First-principles data

Q: What does DFT-r2SCAN give for La_{Ca} in CaAu2Al in P63/mmc (1/8 substitution)?
A: The lattice parameter a is 4.465 Å, the c lattice constant is 9.776 Å, the mean distance between the dopant and its 8 nearest neighbours is 3.173 Å and the volume change per atom is 1.492 %.

Q: What does r2SCAN+D3(BJ) give for S_{I} (site 3 of 6) in MgI2 (magnesium iodide) in P3m1 (1/24 substitution)?
A: The lattice parameter a is 4.145 Å, the c lattice constant is 20.64 Å, the mean distance between the dopant and its 3 nearest neighbours is 2.542 Å and the volume change per atom is -0.822 %.

Q: What does DFT-r2SCAN give for Ca6Ag16N in Im-3m?
A: The lattice parameter a is 9.782 Å.
Measurements on Ca6Ag16N (Im-3m) find a = 9.784 Å (diffraction).

Task: estimate the DFT-r2SCAN result for Pb_{In} in Y3Rh2AgIn3 in P-62m (11.1% Pb-doped).
Answer: lattice parameter a 7.682 Å, c lattice constant 3.851 Å, mean distance between the dopant and its 4 nearest neighbours 2.880 Å and volume change per atom 0.470 %

Q: What does DFT-r2SCAN give for Pt3Ni5GeSi3 in Pm?
A: The lattice parameter a is 6.084 Å, the lattice constant b is 3.561 Å and the c lattice constant is 7.027 Å.

Q: What does DFT-r2SCAN give for Ag_{Cu} (site 1 of 2) in RhCu3 in I4/mmm (1/24 substitution)?
A: The lattice parameter a is 3.732 Å, the c lattice constant is 7.080 Å, the mean distance between the dopant and its 12 nearest neighbours is 2.647 Å and the volume change per atom is 1.484 %.

Task: estimate the DFT-r2SCAN result for Au2Ag6Sb in Immm.
Answer: lattice parameter a 3.026 Å, lattice constant b 8.795 Å, c lattice constant 12.40 Å, density 11.70 g/cm³, mean distance to the closest neighbouring atom 2.871 Å and shortest interatomic distance d_min 2.832 Å

Q: What does DFT-r2SCAN give for Cd_{Li} in LiScHf2O6 in R3 (1/4 substitution)?
A: The lattice parameter a is 5.386 Å, the c lattice constant is 14.34 Å, the mean distance between the dopant and its 3 nearest neighbours is 2.209 Å and the volume change per atom is 1.953 %.

Q: What does r2SCAN+D3(BJ) give for orpiment (arsenic trisulfide)?
A: The lattice parameter a is 4.289 Å, the lattice constant b is 9.625 Å and the c lattice constant is 12.19 Å.
Experimentally, it has a = 4.263, b = 9.606, c = 12.184 Å (monoclinic alpha (orpiment), 300 K, P21/c setting, synchrotron powder XRD, on the paper's own axes).

Q: What does DFT-r2SCAN give for a sheet of PdSnSe3?
A: The lattice parameter a is 3.831 Å, the lattice constant b is 6.604 Å and the thickness t measured between outermost atomic centres is 6.362 Å.

Task: estimate the DFT-PBEsol result for BaCaCuBiO5 in P4mm.
Answer: lattice parameter a 3.974 Å and c lattice constant 8.564 Å

Task: estimate the DFT-r2SCAN result for Co substituting for Pd (site 1 of 2) in RhPd3 in I4/mmm (1 in 24).
Answer: lattice parameter a 3.865 Å, c lattice constant 7.852 Å, mean distance between the dopant and its 12 nearest neighbours 2.709 Å and volume change per atom -0.643 %

Task: estimate the DFT-r2SCAN result for In_{Hg} in Na3HgF6 in R3 (1/4 substitution).
Answer: lattice parameter a 5.713 Å, c lattice constant 15.02 Å, mean distance between the dopant and its 6 nearest neighbours 2.089 Å and volume change per atom -0.795 %

Q: What does r2SCAN+rVV10 give for Re_{Ga} (site 2 of 2) in 3R-gallium selenide (12.5% Re-doped) (remark: doubtful: the run may have ended in a false, metastable or unconverged electronic or spin state)?
A: The lattice parameter a is 3.770 Å, the c lattice constant is 23.81 Å, the mean distance between the dopant and its 4 nearest neighbours is 2.401 Å and the volume change per atom is -0.416 %.

Q: What does DFT-r2SCAN give for Ca2Ag5Zn5 in Pmmm?
A: The lattice parameter a is 4.485 Å, the lattice constant b is 5.288 Å and the c lattice constant is 9.507 Å.

Task: estimate the DFT-PBEsol result for Ir_{Co} (site 3 of 3) in Fe6Co5Pd in P-3m1 (1/15 substitution).
Answer: lattice parameter a 4.021 Å, c lattice constant 9.918 Å, mean distance between the dopant and its 8 nearest neighbours 2.511 Å and volume change per atom 1.113 %

Q: What does DFT-PBEsol give for a (110) surface slab of Nb2WMo (thickness ≈ 9 Å)?
A: The lattice parameter a is 4.523 Å, the lattice constant b is 6.396 Å, the mean distance to the closest neighbouring atom is 2.708 Å and the thickness t measured between outermost atomic centres is 6.700 Å.

Task: estimate the DFT-r2SCAN result for GeSc2Te4 in I-4m2.
Answer: lattice parameter a 5.908 Å, c lattice constant 11.72 Å, density 5.464 g/cm³, mean distance to the closest neighbouring atom 2.909 Å and mean nearest-neighbour (NN) distance of germanium for a coordination number of 6 2.960 Å

Q: What does DFT-r2SCAN give for Ti_{W} in hexagonal tungsten mononitride in P-6m2 (1/18 substitution)?
A: The lattice parameter a is 2.856 Å, the c lattice constant is 2.871 Å, the mean distance between the dopant and its 6 nearest neighbours is 2.169 Å and the volume change per atom is -0.442 %.

Task: estimate the DFT-r2SCAN result for A15 Ti3Ir.
Answer: lattice parameter a 4.995 Å, density 8.947 g/cm³, mean distance to the closest neighbouring atom 2.571 Å and mean nearest-neighbour (NN) distance of titanium for a coordination number of 14 2.903 Å
Experimentally, Ti3Ir (Pm-3n) has a = 5.012 Å (experimental value quoted from ICSD 641115).

Q: What does DFT-r2SCAN give for Pb_{Sn} (site 2 of 3) in Ca2RhIr3Sn4 in C222 (1/12 substitution)?
A: The lattice parameter a is 6.282 Å, the lattice constant b is 6.293 Å, the c lattice constant is 10.92 Å, the mean distance between the dopant and its 4 nearest neighbours is 2.719 Å and the volume change per atom is 0.665 %.

Q: What does DFT-PBEsol give for LaCo3Rh2 in Cmmm?
A: The lattice parameter a is 4.995 Å, the lattice constant b is 8.658 Å, the c lattice constant is 4.204 Å, the density is 9.525 g/cm³, the mean distance to the closest neighbouring atom is 2.580 Å and the mean nearest-neighbour (NN) distance of cobalt for a coordination number of 8 is 2.524 Å.

Task: estimate the DFT-PBEsol result for Ba3Au2Zn2As4 in C2/m.
Answer: lattice parameter a 7.678 Å, lattice constant b 4.438 Å, c lattice constant 16.40 Å, density 7.348 g/cm³, mean distance to the closest neighbouring atom 2.762 Å and mean nearest-neighbour (NN) distance of barium for a coordination number of 12 3.451 Å

Task: estimate the DFT-r2SCAN result for Cd_{Zn} in Ca2MgZn3 in R-3m (1/12 substitution).
Answer: lattice parameter a 5.716 Å, c lattice constant 13.87 Å, mean distance between the dopant and its 6 nearest neighbours 2.923 Å and volume change per atom 1.584 %